## AsILaNa (P4/mmm)
PBE+D3 results
E<sub>f</sub>: -1.41 eV atom⁻¹

## Ge<sub>2</sub>TiV (Cmmm), on the lattice of HfTiGe2
DFT-PBE results
avg. NN distance r<sub>NN</sub>: 2.675 angstrom
mean distance d<sub>avg</sub> of the 12 nearest atoms from the V site: 2.932 angstrom

## O<sub>4</sub>SiSn (F222), -2% biaxial strain in the (001) plane
DFT-PBE results
m<sub>e</sub>*: 0.61 m_0

## cadmium chloride, nanosheet
DFT-PBEsol results
calculated band gap: 3.99 eV

## Hf<sub>2</sub>N<sub>4</sub>TiV (P4mm), at 2 GPa
DFT (r2SCAN) results
volume strain ε<sub>V</sub>: -0.720 %

## In4SbAs3 (P3m1)
DFT (LDA) results
E<sub>f</sub>: -0.16 eV atom⁻¹

## AlGa<sub>2</sub>N<sub>4</sub>Sc (Pm), +2% uniaxial strain along [010]
revPBE results
calculated minimum direct band gap: 2.709 eV

## lanarkite-type dilead molybdate
LAK results
hole conductivity effective mass (directional harmonic mean): 2.077 m_0

## Co<sub>2</sub>CuNi (I4/mmm)
SCAN results
electronic DOS in a window of about ±0.2 eV centered on the Fermi energy: 0.885 states/eV per atom
⟨v<sub>F</sub>⟩: 3.345 10⁵ m/s
spin polarization near E<sub>F</sub>: -67.93 %
max. atomic spin moment m<sub>s</sub>: 1.926 μB

## GeSi<sub>5</sub>Sn<sub>2</sub> (P-42m)
DFT (LDA) results
minimum optical phonon frequency ω<sub>min</sub> at the Γ point (imaginary modes negative): 73.95 cm-1

## lithium selenide (Fm-3m)
PET-OMat-S (machine-learned potential) results
mean atomic volume: 18.0 Å³ per atom
expt.: volume 18.05 Å³/atom (diffraction)

## Hf2Si2PI (P4mm)
SevenNet-0 (machine-learned potential) results
remark: doubtful: it relaxed to a cell whose proportions differ from the given one's by over 8%
Hill-averaged shear modulus G<sub>H</sub>: 32.01 GPa
VRH-averaged elastic modulus E: 81.29 GPa
c<sub>11</sub>: 175.3 GPa
c<sub>12</sub>: 93.24 GPa
c<sub>13</sub>: 30.97 GPa
c<sub>33</sub>: 40.46 GPa

## SrCeO3 (P3m1), -3% biaxial strain in the (0001) plane, other dimensions held
DFT-PBE results
avg. NN distance r<sub>NN</sub>: 2.279 angstrom
d<sub>min</sub>(Ce–first shell): 2.154 angstrom
longest Ce bond length in the first coordination shell: 2.509 angstrom

## CoFeNi<sub>2</sub> (P4/mmm)
DFT-PBEsol results
magnetic moment per atom: 1.41 Bohr magnetons per atom

## Na<sub>9</sub>Si<sub>4</sub> (Cmcm)
DFT (r2SCAN) results
mean atomic volume: 23.5 Å³ per atom

## Nb2TaRe (P2/m)
MACE-MPA-0 (machine-learned potential) results
Hill-averaged shear modulus G<sub>H</sub>: 78.58 GPa
VRH-averaged elastic modulus E: 213.7 GPa
Poisson's ratio (Voigt–Reuss–Hill average): 0.360
polycrystalline longitudinal elastic wave velocity v<sub>l</sub>: 5.186 km s⁻¹
isotropic aggregate V<sub>S</sub>: 2.427 km s⁻¹
Debye temperature (elastic): 315.1 K

## Cs2HgSe (Pm-3m)
MACE-MPA-0 (machine-learned potential) results
E<sub>f</sub>: -0.73 eV atom⁻¹

## HgCdTe2 (F-43m)
DFT-PBE results
ΔE vs. P-4m2 order: -0.783 meV/atom

## FeSSe (Pmn2<sub>1</sub>), +2.4% biaxial strain in the (100) plane, other dimensions held
PET-OMAD-S (machine-learned potential) results
minimum optical phonon frequency ω<sub>min</sub> at the Γ point (imaginary modes negative): 154.2 cm-1

## S<sub>8</sub>Sn<sub>3</sub>Zr, nanosheet, -2.4% biaxial strain in its plane
DFT (r2SCAN) results
avg. NN distance r<sub>NN</sub>: 2.545 angstrom
vertical height h between the lowest and highest atoms: 3.069 angstrom
d<sub>min</sub>(Zr–first shell): 2.547 angstrom
longest Zr bond length in the first coordination shell: 2.594 angstrom

## HfI<sub>2</sub>P<sub>2</sub>Sn (Pm)
optB88-vdW results
mean atomic volume: 30.7 Å³ per atom

## Ge<sub>2</sub>S<sub>5</sub>SbSc (P3m1)
DFT (LDA) results
E<sub>f</sub>: -0.81 eV atom⁻¹

## AuCuNi<sub>2</sub>Sn<sub>4</sub> (P2/m)
DFT-PBE results
remark: doubtful: it includes the strain energy of another functional's geometry
E<sub>f</sub>: -0.18 eV atom⁻¹

## WMoS2Se2 (Pm), -1.5% biaxial strain in the (001) plane, other dimensions held
DFT (r2SCAN) results
hole conductivity effective mass (directional harmonic mean): 0.844 m_0